Calculated properties

Within DFT (PBE), cubic perovskite KSnI3 is found to have a calculated VBM–CBM gap of 0.43 eV.
LiSc (P4/mmm) (1:1 superlattice) was studied in LAK, where its mean density of states in a window of roughly ±0.4 eV centred on E_F equals 1.030 states/eV per atom.
A 2D form of WSSe (bilayer, parallel stacking, Se over W) was studied in PBE+D3(BJ), where its bilayer binding energy equals 0.536 J/m2.
Within DFT-LDA, ZrSnS2TeSe (P3m1) (1:1 superlattice) is found to have a mean density of states in a window of roughly ±0.4 eV centred on E_F of 0.278 states/eV per atom.
Ti4AlInN2 (P-6m2) (1:1 superlattice) was studied in DFT-LDA, where its mean density of states in a window of roughly ±0.4 eV centred on E_F equals 0.482 states/eV per atom.
Within PBE+D3(BJ), a 2D form of ScSbSeTe2 (bilayer, one layer rotated by 180°, Te directly above Sc) is found to have a unit-cell edge length a of 4.056 Å, a mean NN distance of 2.875 Å, a distance between the outermost atomic planes of 16.87 Å and a center-to-center interlayer distance of 9.969 Å.
Ti2TaAlC2 (P63/mmc) was studied in DFT (PBEsol), where its volume per atom equals 12.8 Å3/atom.
Sn4SSe2Te (Pmmm) was studied in MACE-MPA-0 (machine-learned potential), where its ΔH_f equals -0.38 eV/atom.
Within DFT (PBE), LaTeCl (Pnma) is found to have a unit-cell edge length a of 8.015 Å, a lattice parameter b of 4.533 Å, a lattice parameter c of 9.478 Å, a calculated density of 5.824 g/cm3, a mean NN distance of 3.118 Å and an average distance d_avg from Cl to the 12 nearest atoms of 3.432 Å. Measurements on it find a = 7.952, b = 4.508, c = 9.404 Å (X-ray diffraction, on the paper's own axes).
Within RPBE, Al2SbAs (P-4m2) (1:1 superlattice) is found to have a conduction-band effective mass of 0.12 m0.
Within DFT (PBE), Cd2MnNiS4 (P3m1) (2:2 superlattice) is found to have a mean density of states in a window of roughly ±0.4 eV centred on E_F of 0.368 states/eV per atom, a spin polarization near E_F of -20.72 % and a largest local spin magnetic moment μ_spin of 4.179 μ_B.
BiAlO3 (R3m) was studied in r2SCAN meta-GGA, where its harmonic mean of the directional hole effective masses equals 1.374 m0.
YBiO2Cl2 (P4mm) (1:1 superlattice) was studied in WC, where its calculated VBM–CBM gap equals 2.90 eV.
MoNiCuAl (Pmmm) was studied in DFT (PBE) (remark: doubtful: the average over energy may be far from the value at the Fermi level itself, and can even change the other way), where its mean density of states in a window of roughly ±0.4 eV centred on E_F equals 0.978 states/eV per atom.
Within PBE+D3(BJ), a 2D form of Cd2PCl (parallel-stacked bilayer with Cd in the hollow position) (remark: doubtful) is found to have an E_vac − E_F of 4.55 eV.
Within DFT (PBEsol), cristobalite-type BPO4 (I-4) is found to have a calculated density of 2.738 g/cm3, a mean NN distance of 1.478 Å, a unit-cell edge length a of 4.385 Å, a lattice parameter c of 6.674 Å and an average distance d_avg from B to the 4 nearest atoms of 1.466 Å. When it is measured, the density is 2.807 g/cm³ (tetragonal, X-ray density, hydrothermally grown) and a = 4.345, c = 6.641 Å (powder, 295 K, X-ray diffraction).
rock-salt MgS (Fm-3m) was studied in r2SCAN meta-GGA, where its calculated density equals 2.671 g/cm3, its mean NN distance equals 2.597 Å, its unit-cell edge length a equals 5.195 Å and its average distance d_avg from S to the 6 nearest atoms equals 2.597 Å. Experimentally, MgS (Fm-3m) has a density of 2.66 g/cm³ (calculated from X-ray cell) and a = 5.203 Å (powder, X-ray diffraction).
Within PBEsol+D3(BJ), a 2D form of GaSe (2L, θ = 180°, Se-over-hollow registry) is found to have an E_vac − E_VBM of 5.29 eV.
A 2D form of InAlO3 (two monolayers stacked with a 180° twist, oxygen above deeper-lying oxygen) was studied in PBE+D3(BJ), where its bilayer binding energy equals 0.390 J/m2.
Within DFT (PBE), BiScO3 (P63/mmc) is found to have a calculated density of 6.693 g/cm3, a mean NN distance of 2.156 Å, a unit-cell edge length a of 3.646 Å, a lattice parameter c of 13.02 Å and an average distance d_avg from Bi to the 6 nearest atoms of 2.405 Å.
alpha-FeSO4 (Cmcm) was studied in HSE06 hybrid DFT, where its total magnetic moment per atom equals 0.67 μ_B/atom.
Within DFT (PBEsol), CdHgSe2 (P3m1) is found to have a volume per atom of 28.7 Å3/atom.
Within DFT-LDA, a 2D form of BiSbTe3 (two monolayers stacked with a 180° twist, tellurium above deeper-lying tellurium) is found to have a CBM depth below vacuum of 4.62 eV.
Within HSE06 hybrid DFT, AlGaAs2 (P3m1) (1:1 superlattice) is found to have a calculated VBM–CBM gap of 1.55 eV.
Within DFT (PBEsol), Cd3STeSe (Pmm2) (1:1 superlattice) is found to have a calculated density of 5.522 g/cm3, a mean NN distance of 2.597 Å, a unit-cell edge length a of 4.344 Å, a lattice parameter b of 13.05 Å, a lattice parameter c of 6.109 Å and an average distance d_avg from Se to the 4 nearest atoms of 2.654 Å.
Within DFT (PBEsol), Mn2Cu2Cd2AlIn (P4mm) (2 + 2 superlattice) (remark: doubtful: differences from other cells or methods may come from unequal k-meshes, smearings or other settings) is found to have a spin polarization near E_F of -22.33 % and a largest local spin magnetic moment μ_spin of 3.159 μ_B.
Within DFT (PBEsol), Li2Mg2BiAs (P21/m) (2 + 2 superlattice) is found to have an average distance d_avg from As to the 9 nearest atoms of 2.748 Å and an average distance d_avg from Bi to the 9 nearest atoms of 2.964 Å.
Within DFT (PBE), Cd2ZnHgS2Se2 (Pm) (1:1 superlattice) is found to have a calculated density of 5.604 g/cm3, a mean NN distance of 2.519 Å, a unit-cell edge length a of 7.298 Å, a lattice parameter b of 4.193 Å, a lattice parameter c of 7.326 Å and a lattice parameter β (conventional cell) of 109.6 deg.
CaMgAsBr (Pmm2) was studied in DFT (PBEsol), where its harmonic mean of the directional hole effective masses equals 1.875 m0.
Within DFT (PBEsol), CuRh (R-3m) (1:1 superlattice) is found to have a calculated density of 10.94 g/cm3, a mean NN distance of 2.593 Å, a unit-cell edge length a of 2.637 Å, a lattice parameter c of 12.59 Å, an average distance d_avg from Rh to the 12 nearest atoms of 2.615 Å and an average distance d_avg from Cu to the 12 nearest atoms of 2.615 Å.
Within r2SCAN meta-GGA, a 2D form of Bi2SeTe2 (bilayer, parallel stacking, Te over Se) is found to have a calculated VBM–CBM gap of 0.71 eV.
Within DFT (PBEsol), SrMgF4 (P4/mmm) is found to have a unit-cell edge length a of 3.755 Å, a lattice parameter c of 5.511 Å, a calculated density of 4.016 g/cm3, a mean NN distance of 2.271 Å and an average distance d_avg from Mg to the 8 nearest atoms of 2.240 Å. Experimentally, SrMgF4 (Cmcm) has a density of 3.9 g/cm³ (X-ray density, X-ray powder diffraction).